Computed values

1. Sc5YN6 in Pmmm, no. 47: DFT-r2SCAN unit-cell edge length a 3.233 Å, unit cell dimension b 4.591 Å, cell length c 9.721 Å, ρ 4.578 g/cm³, mean nearest-neighbor separation 2.260 Å, smallest first-neighbour distance of yttrium 2.296 Å
2. 24R-SiC, +3% biaxial strain in the (0001) plane: GFN1-xTB (tight binding) hole effective mass mh* harmonically averaged over directions 0.761 m₀, ΔE vs. the undeformed cell 29.44 meV/atom, mean in-plane stress σ∥ (positive = tensile) 13.24 GPa; vs measured: unstrained SiC (6H, P63mc): hole mass = 1 m_e (single overall value)
3. PbAl2SrO6 in R32, no. 155: DFT-PBEsol cell volume per atom 10.7 Å^3/atom
4. VWC2 in Pmm2, no. 25, +3% biaxial strain in the (001) plane: DFT-PBE electronic DOS in a window of about ±0.2 eV centered on the Fermi energy 0.737 states/eV per atom, average Fermi velocity 3.026 10⁵ m/s
5. ordered In0.5Ga0.5N in P3m1, no. 156: HSE06@PBE calculated E_gap 1.32 eV; vs measured: In0.5Ga0.5N (alloy, wurtzite, P63mc): band gap = 1.75 eV (film, 295 K, optical absorption)
6. CdI2, sheet, +3% biaxial strain in its plane: DFT-PBEsol frequency of the lowest Γ-point optical mode (negative values denote imaginary frequencies) 50.01 cm⁻¹
7. NbFeSn2O6 in P4/mmm, no. 123: MACE-MPA-0 (machine-learned potential) cell volume per atom 13.2 Å^3/atom
8. skippenite (Bi2Se2Te), -0.8% uniaxial strain along [11-20]: PET-MAD-S 1.6+D3(BJ) (machine-learned potential) ΔE vs. the undeformed cell 0.284 meV/atom, σ (uniaxial, tension positive) -0.395 GPa
9. SnSi2C3 in Cmc2_1, no. 36: DFT-PBEsol unit-cell edge length a 9.692 Å, unit cell dimension b 5.587 Å, cell length c 5.281 Å, ρ 4.898 g/cm³, mean nearest-neighbor separation 1.933 Å
10. SnGeSi in Cm, no. 8, +1.6% biaxial strain in the (001) plane: GFN1-xTB (tight binding) cell volume per atom 26.2 Å^3/atom
11. ZnMnS2 in Cm, no. 8, +1% biaxial strain in the (001) plane, other dimensions held: PET-OMat-S (machine-learned potential) maximum zone-centre phonon frequency ω_max of the modelled cell 300.9 cm⁻¹, ΔE vs. the undeformed cell 1.931 meV/atom, mean in-plane stress σ∥ (positive = tensile) 1.421 GPa
12. MgInLi2 in Fm-3m, no. 225, at 2 GPa: PET-OMat-S (machine-learned potential) arithmetic mean of the Voigt and Reuss shear moduli 28.30 GPa, E_VRH 67.93 GPa, C11 55.75 GPa, C12 28.78 GPa, C44 46.24 GPa, ν_VRH 0.200
13. Mo2W2S7Se in P3m1, no. 156, -0.5% biaxial strain in the (0001) plane: MACE-MPA-0+D3(BJ) (machine-learned potential) cell volume per atom 18.0 Å^3/atom
14. Ti2SnPb3O9 in P4/mmm, no. 123: DFT-PBEsol formation energy from the elements -2.04 eV/atom
15. VSi3C4 in P3m1, no. 156: DFT-r2SCAN magnetic moment per atom 0.11 μB per atom
16. δ-SnAu in P6_3/mmc, no. 194: revTPSS cell volume per atom 22.5 Å^3/atom; vs measured: volume = 22.35 Å³/atom (diffraction)
17. cubic BiLi3 in Fm-3m, no. 225: rVV10 cell volume per atom 19.1 Å^3/atom
18. ordered Si0.5Ge0.5 in P6_3/mmc, no. 194: DFT (LDA) (remark: doubtful: it includes the strain energy of another functional's geometry) energy relative to the I-4m2 phase 270.7 meV/atom
19. HfO2 in P4_2/nmc, no. 137: GW (G0W0 from PBE) calculated lowest direct bandgap 6.448 eV; vs measured: HfO2 (monoclinic, P21/c): smallest direct gap = 5.61 eV (powder, 300 K, diffuse reflectance)
20. BiF3 in Pnma, -4.5% biaxial strain in the (001) plane: HSE06@PBE calculated lowest direct bandgap 5.808 eV
21. NiIr2CoSi4 in Pm, no. 6, at 8 GPa: DFT-PBE longest Si bond length in the first coordination shell 2.722 Å, ΔV/V0 -3.790 %
22. AlInCu2O4 in C2/m, no. 12: DFT-PBE (remark: without LO-TO splitting) highest optical phonon frequency at Γ 680 cm⁻¹
23. ordered In0.5Al0.5P in P-4m2, no. 115: DFT-PBE ε∞ (isotropic average) 9.296
24. MnI2 in P-3m1, no. 164: rev-vdW-DF2 (remark: not the ground state) magnetic moment per atom 1.67 μB per atom
25. MgSnSTe in Pmn2_1, no. 31: rev-vdW-DF2 ρ 4.676 g/cm³, mean nearest-neighbor separation 2.760 Å, unit-cell edge length a 4.231 Å, unit cell dimension b 10.09 Å, cell length c 5.036 Å, mean distance between the magnesium site and the 3 closest atoms 2.500 Å
26. Pb2F2ClBr in P4mm, -3% uniaxial strain along [100]: DFT-PBE cell volume per atom 22.5 Å^3/atom
27. CuI, 2D sheet: DFT-PBE unit-cell edge length a 4.119 Å, mean nearest-neighbor separation 2.679 Å, out-of-plane distance between the outermost atoms 3.427 Å, smallest first-neighbour distance of iodine 2.679 Å, longest I bond length in the first coordination shell 2.679 Å
28. half-Heusler SnPtZr: PBE0 calculated lowest direct bandgap 2.843 eV
29. In2NSb in P3m1: RPBE (remark: doubtful) electronic DOS in a window of about ±0.4 eV centered on the Fermi energy 0.289 states/eV per atom
30. SnMgSSe in R3m, no. 160: PET-OMAD-S (machine-learned potential) arithmetic mean of the Voigt and Reuss shear moduli 30.71 GPa, E_VRH 78.95 GPa, C11 96.53 GPa, C12 39.85 GPa, C13 45.57 GPa, C33 96.53 GPa
31. ordered Hf0.25Ti0.75 in Imm2, no. 44, -2.4% uniaxial strain along [100]: PET-MAD-S 1.6 (machine-learned potential) cell volume per atom 18.7 Å^3/atom
32. GaTlSeTe in P-6m2, no. 187: PBE+D3(BJ) arithmetic mean of the Voigt and Reuss shear moduli 13.49 GPa, E_VRH 34.53 GPa, C11 58.20 GPa, C12 18.37 GPa, C13 11.70 GPa, C33 40.82 GPa